Calculated properties

1. NiAgCu (space group I4mm), under an applied pressure of 3 GPa: PBEsol computed band gap 0.00 eV
2. Ag3In3Bi2 (space group Pm), at 6 GPa: LDA computed band gap 0.00 eV
3. GeSi3O8 (space group C2), (001) biaxial strain, ε = -2%: RPBE computed band gap 4.86 eV
4. w-BN (space group P63mc): PBEsol computed band gap 4.99 eV; vs measured: BN (phase not stated): band gap 6.4 eV (300 K, indirect)
5. Cd2ZnS2Se (space group I-4m2), (001) biaxial strain, ε = -1%: PBE0@PBE computed band gap 2.70 eV
6. C3Si3N8 (space group Pm): GLLB-SC computed band gap 3.99 eV
7. LuIn3O6 (space group R3): PBE0 computed band gap 3.97 eV
8. MgZnO2 (space group Cm), (001) biaxial strain, ε = +1.5%: PBEsol+D3(BJ) computed band gap 1.81 eV; vs measured: MgZnO2 (alloy, P63mc): band gap 4.5 eV (film)
9. SiGe (space group P3m1), (0001) biaxial strain, ε = +2.4%: PBEsol computed band gap 0.18 eV; vs measured: Si0.5Ge0.5 (alloy, amorphous): optical gap 1.45 eV (film, hydrogenated a-Si,Ge:H, about 50 at.% Ge, glow discharge, Tauc plot)
10. Li2TaNbO6 (space group R3): PBE computed band gap 3.51 eV
11. Ge3Si3N8 (space group Pm), -0.8% biaxial strain in the (010) plane: HSE06@PBE computed band gap 4.95 eV
12. In2GaPAs2 (space group P-4m2), (001) biaxial strain, ε = +2%: r²SCAN computed band gap 0.49 eV